[HSE06] Cu₂Ni₃Ir (space group P3̄m1): computed band gap = 0.00 eV
[WC] Al₃In₂PAs₄ (space group Imm2), (001) in-plane biaxial strain of +1%: volume = 25.0 Å³ per atom
[HSE06] W₅NbTa₂ (space group Amm2): computed band gap = 0.00 eV
[PET-OMat-S (machine-learned potential)] NiPdCoFe₃ (space group P4mm) (remark: without LO-TO splitting): top optical phonon = 249 cm⁻¹
[CAM-B3LYP] PbSn₃O₈ (space group Pm), (001) in-plane biaxial strain of -1%: onset of strong absorption (10 per μm) = 5.767 eV, reflectance at 589 nm = 9.608 %, refractive index at 589 nm = 1.898, extinction coefficient at 589 nm = 0.000, refractive index at 193 nm = 2.255, extinction coefficient at 193 nm = 0.345
[HSE06+D3(BJ)] C₄H₁₀Se (space group P1), keeping the C₄H₁₀S lattice: mean electron mass = 0.90 electron masses
[r2SCAN] ZrAl₄GeO₁₀ (space group Amm2): mean electron mass = 0.56 electron masses
[PET-OMat-S (machine-learned potential)] Mo₆W (space group C2/m): energy of formation = 0.00 eV per atom
[r2SCAN+rVV10] SnSTe (space group Pm), Pm-ordered, unlike-pair fraction 43%: density = 5.532 g/cm³, mean distance to the nearest neighbour = 2.713 Å, lattice constant a = 6.725 Å, lattice constant b = 3.865 Å, lattice constant c = 13.10 Å, β of the conventional cell = 100.9 °
[GW (G₀W₀@PBE)] NbHfPbNaO₆ (space group F4̄3m): computed smallest direct gap = 3.576 eV
[r2SCAN] rock-salt strontia: volume = 17.3 Å³ per atom [measured: volume = 17.18 Å³/atom (diffraction)]
[mTASK] Ba2IrAu (space group R3m), -2.4% biaxial strain in the (0001) plane: mean Fermi velocity = 2.577 10⁵ m/s
[MACE-MPA-0 (machine-learned potential)] In₃PtLaMg (space group Pmma), -4.5% equibiaxial strain in (001), other strain components zero: energy relative to the unstrained cell = 53.20 meV/atom, mean in-plane stress, positive in tension = -8.940 GPa
[PBEsol] SnRh₆Mo (space group P4/mmm), (001) in-plane biaxial strain of +1%: density of states within about 0.2 eV of the Fermi level = 0.653 states/eV per atom, energy relative to the unstrained cell = 3.579 meV/atom, mean in-plane stress, positive in tension = 3.894 GPa
[N12] Bi₂Sc₆SbS₃ (space group C2/m) (remark: doubtful: it includes the strain energy of another functional's geometry): energy of formation = -1.16 eV per atom
[PET-OMat-S (machine-learned potential)] Ti4NiGaN2 (space group P-6m2), -1.5% uniaxial strain along [1-100]: energy relative to the unstrained cell = 2.128 meV/atom, uniaxial stress, positive in tension = -3.534 GPa
[r2SCAN+D3(BJ)] VS2H (space group R3m): energy of formation = -0.77 eV per atom
[SevenNet-l3i5 (machine-learned potential)] CaSrNaKI₆ (space group R3), uniaxial strain ε = -2% along [112̄0]: volume = 44.9 Å³ per atom
[PBEsol] thallium lead iodide (space group Cmcm): mean electron mass = 0.32 electron masses
[r2SCAN] Sb₄S₃Se₃, free-standing 2D crystal, isotropic in-plane strain of +4%: hole mass (harmonic mean over directions) = 0.484 m_e, energy relative to the unstrained cell = 13.73 meV/atom, mean in-plane stress, positive in tension = 1.395 N/m
[PBEsol] Pt₂W₃Ta (space group Cmmm) (remark: without LO-TO splitting): top optical phonon = 212 cm⁻¹
[r2SCAN+SOC] GaTi₄SiC₂ (space group P6̄m2): density of states within about 0.2 eV of the Fermi level = 0.344 states/eV per atom
[AK13] Zn₇CdS₆Se₂ (space group P3m1): hole mass (harmonic mean over directions) = 0.592 m_e
[HSE06] zinc telluride (space group Pnma): computed smallest direct gap = 2.398 eV [measured: ZnTe (F-43m): band gap = 2.39 eV (2 K)]
[r2SCAN] manganese selenate (space group Cmcm), -2.25% equibiaxial strain in (001), other strain components zero: largest spin moment on one atom = 4.546 μB, energy relative to the unstrained cell = 8.576 meV/atom, mean in-plane stress, positive in tension = -4.358 GPa [measured: unstrained MnSeO4 (α, NiSO4 type, Cmcm): ordered moment = 4.76 μB (for Mn, 5 K, neutron diffraction)]
[r2SCAN] Hg₃Zn₄Se₃Te₄ (space group R3m), (0001) in-plane biaxial strain of -1%: volume = 28.5 Å³ per atom
[PET-OMAD-S (machine-learned potential)] SrIn (space group P63/mmc): volume = 39.7 Å³ per atom
[PBEsol] Ca₄SiGeO₈ (space group Cmmm): energy of formation = -2.83 eV per atom
[PBEsol+SOC] Mn₃Se₄ (space group Fd3̄m): net moment = 0.44 μB per atom
[PBEsol] hexagonal Li3Sb (space group P63/mmc), +3.6% biaxial strain in the (0001) plane: static permittivity = 13.7
[r2SCAN] alpha-PbO2-type stannic oxide, (100) in-plane biaxial strain of -3%: volume = 11.6 Å³ per atom [measured: unstrained SnO2 (P42/mnm): volume = 11.92 Å³/atom (diffraction)]
[TPSS] Ni₂Pt₂Ge₃Si (space group Pm): density of states within about 0.2 eV of the Fermi level = 0.356 states/eV per atom